First-principles data

crystal & symmetry & case & functional & remark & result & experiment \\
\hline
CrBaAs & P4/nmm, tetragonal & - & r²SCAN+rVV10 & - & magnetic moment 0.00 μB per atom & - \\
Mo$_{3}$TiC$_{4}$ & R$\bar{3}$m, rhombohedral & - & r2SCAN & - & volume 10.2 Å³ per atom & - \\
Mn$_{5}$Zn$_{3}$O$_{8}$ & I$\bar{4}$3m, cubic & - & r²SCANh & - & formation energy -1.86 eV per atom & - \\
SnIn$_{2}$Ti & P2/m, monoclinic & - & r2SCAN & - & largest atomic moment 0.69 μB; magnetisation 0.00 T; size of the spin polarisation at Fermi level 0.00 %; lead of parallel spins over the best other order -10 meV per magnetic atom & - \\
NiAs-type chromium(II) selenide & P6$_{3}$/mmc, hexagonal & - & r2SCAN & - & volume 19.2 Å³ per atom & volume = 17.97 Å³/atom (diffraction) \\
BiY$_{4}$O$_{4}$I(100) slab & Cmmm, orthorhombic & - & r2SCAN & may be polar & surface energy 1.35 J/m² & - \\
CaFeO2 & C2/m & - & r²SCAN+U & - & largest atomic moment 3.44 μB; magnetisation 0.00 T; lead of parallel spins over the best other order -1 meV per magnetic atom & - \\
AgLuSrTe$_{3}$ & Cmcm, orthorhombic & - & DD-r²SCANH with spin-orbit coupling & - & excess of the least direct gap over the band gap by DD-r2SCANH 0.29 eV & - \\
Sc$_{4}$FeCu$_{3}$O$_{9}$ & P$\bar{6}$m2, hexagonal & - & r²SCAN+U & - & largest atomic moment 3.77 μB; magnetisation 0.00 T; lead of parallel spins over the best other order -251 meV per magnetic atom & - \\
VTi$_{2}$Ca$_{3}$N$_{6}$ & P$\bar{3}$m1, trigonal & - & r2SCAN & - & formation energy -1.47 eV per atom & - \\
Zr3Be3Si2B & Cmcm & - & r2SCAN & - & shear modulus 134 GPa; Young's modulus 312 GPa & - \\
Mn$_{2}$NiO$_{6}$ & P$\bar{3}$1m, trigonal & - & r²SCAN+U+rVV10 & - & shear modulus 50 GPa; Young's modulus 123 GPa & - \\
NiFeO$_{4}$H$_{2}$ & Cc, monoclinic & - & r²SCAN+U & - & largest atomic moment 3.92 μB; magnetisation 0.18 T; lead of parallel spins over the best other order -60 meV per magnetic atom & - \\
HfScAuO$_{5}$ & P2$_{1}$, monoclinic & - & r2SCAN & - & density 8.51 g/cm³; cohesive energy 6.16 eV/atom & - \\
RuMn$_{2}$O$_{6}$ & P4$_{2}$/mnm, tetragonal & - & r2SCAN & - & calculated least direct gap 0.36 eV & - \\
Cu4SiTe4 & P2221 & (211) surface & r2SCAN & perhaps lowered by a distortion & surface energy 0.09 J/m² & - \\
NiBi$_{2}$S$_{5}$ & P2/m, monoclinic & - & r²SCAN+rVV10 & - & volume 23.0 Å³ per atom & - \\
Mn$_{2}$CuF$_{6}$ & C2/m, monoclinic & - & r²SCAN+U & - & density 4.35 g/cm³ & - \\
anti-CdCl2-type cesium oxide & - & - & r2SCAN & - & formation energy -1.11 eV per atom & formation enthalpy = -345.9 kJ/mol (298 K, thermochemical tables) \\
Cr$_{3}$NiO$_{6}$ & R3, rhombohedral & - & r²SCAN+U & - & magnetic moment 0.00 μB per atom & - \\
VRuO$_{5}$ & P2$_{1}$/c, monoclinic & - & r²SCAN+rVV10 & - & formation energy -1.75 eV per atom & - \\
BaSr2Tc2O7 & I4/mmm & - & HSE06 & - & calculated least direct gap 3.08 eV; density 6.33 g/cm³; energy above competing phases -6 meV/atom & - \\
Nb$_{7}$B$_{2}$ & Pmma, orthorhombic & - & r2SCAN & - & density 8.21 g/cm³; energy above competing phases 26 meV/atom; cohesive energy 6.75 eV/atom; states at Fermi level 0.69 per eV per atom & - \\
Y$_{2}$Sr$_{2}$O$_{5}$ & P2$_{1}$/m, monoclinic & - & the learned potential PET-MAD, at its own relaxed structure and not DFT's & - & volume in a learned potential, at its own relaxed structure 15.48 Å³ per atom; formation energy in a learned potential, at its own relaxed structures -3.459 eV per atom; energy above rivals in a learned potential, at its own relaxed structures 42 meV per atom & - \\
Mg$_{2}$PbO$_{4}$ & Fd$\bar{3}$m, cubic & - & r2SCAN & - & formation energy -2.13 eV per atom & - \\
VSr$_{2}$O$_{4}$ & I4/mmm, tetragonal & - & r²SCAN+U & - & volume 13.2 Å³ per atom & - \\
SnNiCaN$_{2}$ & P4/nmm, tetragonal & - & r2SCAN & - & magnetic moment 0.00 μB per atom & - \\
SrW5Si3 & Cmmm & - & r2SCAN & - & volume 19.3 Å³ per atom & - \\
MnCo & P4/nmm & - & r2SCAN & - & magnetic moment 0.00 μB per atom & - \\
CoFe$_{2}$Sb$_{3}$(10$\bar{1}$1) slab & P6$_{3}$/mmc, hexagonal & - & r2SCAN & - & surface energy 1.09 J/m² & - \\
ZrSnSe3 & Pnma & - & r2SCAN & - & bulk modulus 20 GPa & - \\
tantalum borate & I4$_{1}$/a, tetragonal & - & HSE06 & - & volume 8.1 Å³ per atom & TaBO4 (I41/amd): volume = 8.82 Å³/atom (diffraction) \\